First-principles data

orthorhombic Au2Cs4PSb (Amm2) was studied in r2SCAN, where its mean electronic relative permittivity equals 6.271 and its long-wavelength refractive index (mean over directions) equals 2.504.
Ca2AuO2Br (R-3m) (-1.5% biaxial strain in the (0001) plane) was studied in r2SCAN+D3(BJ), where its mean electronic relative permittivity equals 4.095, its long-wavelength refractive index (mean over directions) equals 2.023 and its birefringence (extraordinary less ordinary index) equals -0.052.
tetragonal magnesium indium telluride (P-42m) was studied in PBEsol (remark: doubtful), where its mean electronic relative permittivity equals 9.641 and its long-wavelength refractive index (mean over directions) equals 3.105.
Within AK13, KLi2PS4 (I-42m) is found to have a mean electronic relative permittivity of 3.290, a long-wavelength refractive index (mean over directions) of 1.814 and a birefringence (extraordinary less ordinary index) of -0.001.
Within r2SCAN+D4, tetragonal cadmium monosulfide (P42/mnm) is found to have a mean electronic relative permittivity of 5.162 and a long-wavelength refractive index (mean over directions) of 2.272. As measured, CdS (P63mc) has an electronic permittivity of 5.27 (298 K). As measured, CdS (greenockite, P63mc) has a refractive index of 2.506 (at 589 nm, anisotropic crystal).
Within AK13, Li2AlBSe4 (I-4) is found to have a mean electronic relative permittivity of 4.568, a long-wavelength refractive index (mean over directions) of 2.137 and a birefringence (extraordinary less ordinary index) of 0.049.
Within PBEsol, Rb2PdAs2 (Cmcm) (remark: doubtful) is found to have a mean electronic relative permittivity of 7.917 and a long-wavelength refractive index (mean over directions) of 2.814.
Within r2SCAN+D3(BJ)-ATM, tetragonal Ac2ClNO (I-4m2) is found to have a mean electronic relative permittivity of 4.626 and a long-wavelength refractive index (mean over directions) of 2.151.
KAg2PSe4 (I-42m) was studied in PBEsol (remark: doubtful), where its mean electronic relative permittivity equals 7.975 and its long-wavelength refractive index (mean over directions) equals 2.824.
Within r2SCAN+D3(BJ), Sr2ScSbO6 (Fm-3m) is found to have a mean electronic relative permittivity of 3.863, a long-wavelength refractive index (mean over directions) of 1.965 and a birefringence (extraordinary less ordinary index) of 0.000.
Within r2SCAN, cubic cadmium(II) telluride (shear strain of +3.38% between the [001] and [110] directions) (remark: doubtful) is found to have a mean electronic relative permittivity of 7.545, a mean lattice thermal conductivity at 300 K of 6.306 W/(m K), a mean lattice thermal conductivity at 300 K with a single isotope of each element of 6.435 W/(m K) and a long-wavelength refractive index (mean over directions) of 2.747. Experimentally, unstrained CdTe (F-43m) has an electronic permittivity of 7.2 (optical dielectric constant) and a refractive index of 2.75 (at 1400 nm). Experimentally, unstrained CdTe (sphalerite, F-43m) has a thermal conductivity of 5.85 W/(m K) (300 K).
orthorhombic cesium scandium fluoride CsSc2F7 (Cmmm) was studied in PBEsol, where its mean electronic relative permittivity equals 2.608 and its long-wavelength refractive index (mean over directions) equals 1.615.
Within PBEsol, CuAlGaS3Br (Cm) (+4.5% shear strain between [001] and [010]) (remark: doubtful) is found to have a mean electronic relative permittivity of 6.231 and a long-wavelength refractive index (mean over directions) of 2.496.
Within LDA, Ruddlesden-Popper distrontium titanate (shear strain of +3.6% between the [110] and [001] directions) is found to have a mean electronic relative permittivity of 5.039 and a long-wavelength refractive index (mean over directions) of 2.245. In the lab, unstrained Sr2TiO4 (I4/mmm) shows an electronic permittivity of 4.5 (powder, infrared reflectivity fit).
hexagonal zinc monosulfide (P63mc) (pressure: 10 GPa) was studied in r2SCAN+D3(BJ), where its mean electronic relative permittivity equals 5.480, its long-wavelength refractive index (mean over directions) equals 2.341 and its birefringence (extraordinary less ordinary index) equals 0.004. Experimentally, ZnS (cubic, F-43m) at ambient pressure has a refractive index of 2.35 (at 633 nm, bulk, mean index). Experimentally, ZnS (phase not stated) at ambient pressure has an electronic permittivity of 5.07 (square of refractive index, labelled sodium D line). Experimentally, ZnS (wurtzite, P63mc) at ambient pressure has a size of the birefringence of 0.02.
Within r2SCAN+D3(BJ)-ATM, tetragonal sodium cadmium tin sulfide Na2CdSnS4 (I-4) is found to have a mean electronic relative permittivity of 4.150, a long-wavelength refractive index (mean over directions) of 2.037 and a birefringence (extraordinary less ordinary index) of 0.033.
Within N12, tetragonal zinc tin sulfide Zn2SnS4 (I-4) (constrained to the Zn2SnSe4 lattice) is found to have a mean electronic relative permittivity of 5.541 and a long-wavelength refractive index (mean over directions) of 2.354.
Within PBEsol, rhombohedral ordered ZnSe0.2Te0.8 (R3m) (remark: doubtful) is found to have a mean electronic relative permittivity of 8.942, a mean lattice thermal conductivity at 300 K of 10.42 W/(m K), a lattice thermal conductivity across the c axis at 300 K of 10.94 W/(m K), a lattice thermal conductivity along the c axis at 300 K of 9.393 W/(m K), a mean lattice thermal conductivity at 300 K with a single isotope of each element of 10.78 W/(m K) and a long-wavelength refractive index (mean over directions) of 2.990.
Within r2SCAN+D3(BJ)-ATM, triclinic indium aluminum gallium phosphide In2Al3GaP6 (P1) is found to have a mean electronic relative permittivity of 8.370 and a long-wavelength refractive index (mean over directions) of 2.893.
monoclinic Br2CaCl2InTl (Cm) was studied in r2SCAN, where its mean electronic relative permittivity equals 3.665 and its long-wavelength refractive index (mean over directions) equals 1.915.
Within r2SCAN+D3(BJ)-ATM, tetragonal AgLiMgSe4Ti (I-4) is found to have a mean electronic relative permittivity of 6.156 and a long-wavelength refractive index (mean over directions) of 2.481.
tetragonal ordered ZnSe0.75Te0.25 (I-42m) was studied in PBEsol (remark: doubtful), where its mean electronic relative permittivity equals 7.932 and its long-wavelength refractive index (mean over directions) equals 2.816.
Within r2SCAN+D4, monoclinic lanthanum gold selenide LaAuSe2 (C2/m) (constrained to the LaAuS2 lattice) is found to have a mean electronic relative permittivity of 7.122 and a long-wavelength refractive index (mean over directions) of 2.669.
cubic zirconium palladium germanide ZrPdGe (F-43m) (constrained to the TiPdGe lattice) was studied in PBEsol (remark: doubtful), where its mean electronic relative permittivity equals 18.00 and its long-wavelength refractive index (mean over directions) equals 4.243.
Ba3SrCa2S6 (Cm) was studied in PBEsol, where its mean electronic relative permittivity equals 5.127 and its long-wavelength refractive index (mean over directions) equals 2.264.
Within r2SCAN, trigonal AcHgIO6 (P312) (+1% biaxial strain parallel to (10-10)) is found to have a mean electronic relative permittivity of 3.822 and a long-wavelength refractive index (mean over directions) of 1.955.
Within r2SCAN+D3(BJ), orthorhombic Ba2O7Sb2 (Imma) is found to have a mean electronic relative permittivity of 3.983 and a long-wavelength refractive index (mean over directions) of 1.996.
Within PBEsol, triclinic C2O2RbS4Sc (P-1) is found to have a mean electronic relative permittivity of 4.993 and a long-wavelength refractive index (mean over directions) of 2.234.
tetragonal F4H2K2MgZn (I4/mmm) was studied in r2SCAN+D4, where its mean electronic relative permittivity equals 2.409, its long-wavelength refractive index (mean over directions) equals 1.552 and its birefringence (extraordinary less ordinary index) equals 0.056.
monoclinic magnesium vanadium sulfide MgV2S6 (C2/m) (-1.5% biaxial strain parallel to (001)) was studied in PBEsol (remark: doubtful), where its mean electronic relative permittivity equals 11.27 and its long-wavelength refractive index (mean over directions) equals 3.357.
RbNaCdSe2 (I-4m2) was studied in EV93, where its mean electronic relative permittivity equals 4.603 and its long-wavelength refractive index (mean over directions) equals 2.146.
Within AK13, trigonal Be3S5SeZn3 (P3m1) is found to have a mean electronic relative permittivity of 4.839, a long-wavelength refractive index (mean over directions) of 2.200 and a birefringence (extraordinary less ordinary index) of 0.030.